rhombohedral HfSn2S3Se3 (R3) by r²SCAN+D3(BJ) => unit-cell edge length a 6.483 Å, c-axis length 18.38 Å
tetragonal Rb2AsOF5 (I4mm) by HSE06 => unit-cell edge length a 5.967 Å, c-axis length 9.178 Å, density 3.627 g/cm3, mean NN distance 2.045 Å, average bond length from Rb to its 12 closest atoms 3.101 Å
monoclinic GaAl3Sb4 (Cc) by r²SCAN => unit-cell edge length a 8.729 Å, cell parameter along the b axis 17.44 Å, c-axis length 7.551 Å
orthorhombic La4GaSn3 (Pmm2), Pb_Ga, 1 in every 4 substituted by r²SCAN => unit-cell edge length a 4.417 Å, cell parameter along the b axis 4.815 Å, c-axis length 11.93 Å, mean distance between the dopant and its 2 nearest neighbours 3.101 Å, atomic volume change ΔΩ/Ω0 0.969 %
ZnAl2O4 spinel (Fd-3m), Fe substituting for Al, 1 in 16 by HSE06 => unit-cell edge length a 8.104 Å, mean distance between the dopant and its 6 nearest neighbours 2.007 Å, atomic volume change ΔΩ/Ω0 0.851 %
Pt2Cu3 (C2/m) by r²SCAN => unit-cell edge length a 8.264 Å, cell parameter along the b axis 3.791 Å, c-axis length 5.858 Å
monoclinic WAl4 (Cm), In_W (11-fold site), 1 in every 9 substituted by r²SCAN => unit-cell edge length a 5.282 Å, cell parameter along the b axis 17.76 Å, c-axis length 5.233 Å, mean distance between the dopant and its 11 nearest neighbours 2.905 Å, atomic volume change ΔΩ/Ω0 1.668 %
coloradoite (mercury telluride), Cl_Te, 1 in every 16 substituted by r²SCAN => unit-cell edge length a 6.586 Å, mean distance between the dopant and its 4 nearest neighbours 3.021 Å, atomic volume change ΔΩ/Ω0 0.316 %
FePt2Ni8, (100) film, about 12 Å thick (on the ordered crystal's own axes) by GGA-PBEsol => unit-cell edge length a 3.585 Å, cell parameter along the b axis 5.672 Å, mean NN distance 2.426 Å, thickness t measured between outermost atomic centres 11.52 Å
half-Heusler ZrPdGe by r²SCAN => unit-cell edge length a 6.133 Å, density 7.782 g/cm3, mean NN distance 2.656 Å, shortest interatomic distance 2.656 Å
cubic NaReF6 (Fm-3m) by r²SCAN => unit-cell edge length a 8.304 Å; vs experimental value: a = 8.18 Å (powder X-ray diffraction)
monoclinic AgZnGaS3 (Cm), Cu_Ag, 1 in every 6 substituted by r²SCAN => unit-cell edge length a 12.86 Å, cell parameter along the b axis 3.799 Å, c-axis length 5.604 Å, mean distance between the dopant and its 4 nearest neighbours 2.340 Å, atomic volume change ΔΩ/Ω0 -1.530 %
Cr2Rh9Co (P4/mmm), Ni substituting for Co, 1 in 4 by r²SCAN (remark: doubtful) => unit-cell edge length a 3.767 Å, c-axis length 11.32 Å, mean distance between the dopant and its 12 nearest neighbours 2.658 Å, atomic volume change ΔΩ/Ω0 -0.003 %
triclinic Sc3Pt7Si4 (P-1), Zr_Sc (16-fold site), 1 in every 6 substituted by r²SCAN => unit-cell edge length a 3.927 Å, cell parameter along the b axis 7.730 Å, c-axis length 8.152 Å, mean distance between the dopant and its 16 nearest neighbours 3.140 Å, atomic volume change ΔΩ/Ω0 -0.191 %
BaSr (I41/amd) by r²SCAN => unit-cell edge length a 9.866 Å, c-axis length 9.838 Å, density 3.121 g/cm3, mean NN distance 4.268 Å, shortest interatomic distance 4.268 Å
orthorhombic tantalum pentoxide (Ta2O5) (Cmmm), Rh_Ta, 1 in every 12 substituted by r²SCAN => unit-cell edge length a 3.850 Å, cell parameter along the b axis 12.96 Å, c-axis length 3.853 Å, mean distance between the dopant and its 6 nearest neighbours 1.954 Å, atomic volume change ΔΩ/Ω0 -0.386 %
tetragonal MgRh4ZnGa2 (P4/mmm) by r²SCAN => unit-cell edge length a 4.257 Å, c-axis length 6.027 Å, density 9.742 g/cm3, mean NN distance 2.599 Å, average bond length from Mg to its 8 closest atoms 2.626 Å
orthorhombic Mo3ReS6Te2 (Pmm2) by r²SCAN+D3(BJ) => unit-cell edge length a 3.219 Å, cell parameter along the b axis 12.94 Å, c-axis length 5.662 Å
monoclinic MgZnSSe (Pm), I_Se (site 4 of 4), 1 in every 8 substituted by r²SCAN => unit-cell edge length a 7.011 Å, cell parameter along the b axis 4.015 Å, c-axis length 13.18 Å, mean distance between the dopant and its 4 nearest neighbours 2.986 Å, atomic volume change ΔΩ/Ω0 2.104 %
orthorhombic Nb5Ir7 (Pmm2), Cu_Ir (site 5 of 5), 1 in every 14 substituted by r²SCAN => unit-cell edge length a 2.827 Å, cell parameter along the b axis 13.66 Å, c-axis length 4.821 Å, mean distance between the dopant and its 12 nearest neighbours 2.785 Å, atomic volume change ΔΩ/Ω0 -0.382 %
tetragonal K3ZnF6 (I4/m) by r²SCAN => unit-cell edge length a 6.014 Å, c-axis length 8.949 Å
zinc blende ZnTe by HSE06 => unit-cell edge length a 6.145 Å; vs experimental value: a = 6.102 Å (zincblende)
monoclinic MgZn7O8 (Cm) by r²SCAN => unit-cell edge length a 21.53 Å, cell parameter along the b axis 3.243 Å, c-axis length 5.605 Å
monoclinic Ga8Te3Se3S2 (Cm) by rVV10 => unit-cell edge length a 33.45 Å, cell parameter along the b axis 3.930 Å, c-axis length 6.760 Å